First-principles data

Mg₂LuSbO₆ in R3 (on the lattice of Mg2ScSbO6) was studied in WC, where its hole mass (harmonic mean over directions) equals 2.781 m_e. VGa₂ in P6₂22 was studied in DFT-PBEsol (remark: doubtful: the cell is unstable against strain in DFT), where its elastic constant C11 equals 195.9 GPa, its elastic constant C12 equals 78.74 GPa, its elastic constant C13 equals 77.55 GPa, its elastic constant C33 equals 302.5 GPa and its elastic constant C44 equals -56.69 GPa. Within DFT-r2SCAN, Pd₄Co₄Si₃Ge in I4mm (remark: without LO-TO splitting) is found to have a highest zone-center phonon of 427 cm-1. Within DFT-HSE06, indium β-alumina (InAl₁₁O₁₇) (-1% biaxial strain in the (10-10) plane) is found to have a calculated smallest direct gap of 4.820 eV. Within DFT-r2SCAN, LaAgC in P4/nmm is found to have a formation energy of 0.4 eV/atom. Within DFT-r2SCAN, rutile TiO2 in P42/mnm is found to have a bulk modulus of 234 GPa. When it is measured, the bulk modulus is 210.6 GPa (rutile, 298 K, Reuss value from single-crystal elastic constants). Cu₃AgCd₂Si₂Se₈ in C2 was studied in DFT-PBEsol, where its formation energy equals -0.3 eV/atom. PtZn₇Ag in Fmm2 was studied in DFT-PBEsol, where its calculated band gap equals 0.0 eV. Au₃Zn in Immm (on the lattice of Au3Al) was studied in DFT-r2SCAN, where its mean distance to the nearest neighbour equals 2.699 Å and its mean distance from the Zn site to its 8 nearest neighbours equals 2.726 Å. Within DFT-PBEsol, Nb₃AlN in Cmcm (on the lattice of Nb3GaN) is found to have a bulk modulus of 221 GPa. Within GLLB-SC, palmierite-type Ba₃V₂O₈ (+1% biaxial strain in the (0001) plane) is found to have a calculated smallest direct gap of 6.022 eV. As measured, unstrained Ba3V2O8 (rhombohedral, R-3m) has an optical gap of 4.0 eV (fundamental absorption boundary, optical absorption). Within MACE-MPA-0 (machine-learned potential), BaHfBi2O8 in C2/m is found to have a bulk modulus of 50 GPa. β-cristobalite-type GeO₂ in I4̄2d was studied in rev-vdW-DF2, where its calculated smallest direct gap equals 3.829 eV. Experiment gives GeO2 (rutile, P42/mnm) a band gap of 4.68 eV. Co₃Ru₂Cu₂ in C2/m was studied in DFT-r2SCAN, where its density of states within about 0.2 eV of the Fermi level equals 0.781 states/eV per atom, its spin polarisation near the Fermi level equals -5.28 % and its largest spin moment on one atom equals 1.960 μB. NbW₃Se₅Te₃ in P3m1 (+3% uniaxial strain along [0001]) was studied in DFT (LDA), where its density of states within about 0.4 eV of the Fermi level equals 0.280 states/eV per atom. Bi₄As₂O₃ in P3̄m1 was studied in r2SCAN+D3(BJ), where its volume equals 20 Å³/atom. BaTa₂As₂O₁₁ in R3̄m was studied in DFT-PBEsol, where its shear modulus (Hill average) equals 45.14 GPa, its Young's modulus (Hill average) equals 114.4 GPa, its elastic constant C11 equals 185.7 GPa, its elastic constant C12 equals 79.77 GPa and its elastic constant C13 equals 39.38 GPa. U₂N₂Te in I4/mmm was studied in DFT-HSE06 (remark: doubtful), where its calculated band gap equals 0.5 eV. Within DFT-r2SCAN, BiAs3Se6 in P21/m (+1.5% biaxial strain in the (001) plane) is found to have a volume of 27 Å³/atom. AgGaS2 in Amm2 was studied in DFT-PBEsol, where its volume equals 21 Å³/atom. When AgGaS2 (I-42d) is measured, the volume is 21.30 Å³/atom (diffraction). Zn₂CdSe₃ in Cmc2₁ (on the lattice of Zn2CdS3) was studied in LAK, where its calculated smallest direct gap equals 2.617 eV. Within DFT-HSE06, Ti₆MoCu in Pmmm is found to have a density of states within about 0.4 eV of the Fermi level of 0.980 states/eV per atom. NbSi₂O₆ in P3̄1m (+1.5% uniaxial strain along [0001]) was studied in SCAN+rVV10, where its volume equals 9 Å³/atom. Within DFT-r2SCAN, ScIn₃AlN₅ in Imm2 is found to have a formation energy of -0.7 eV/atom.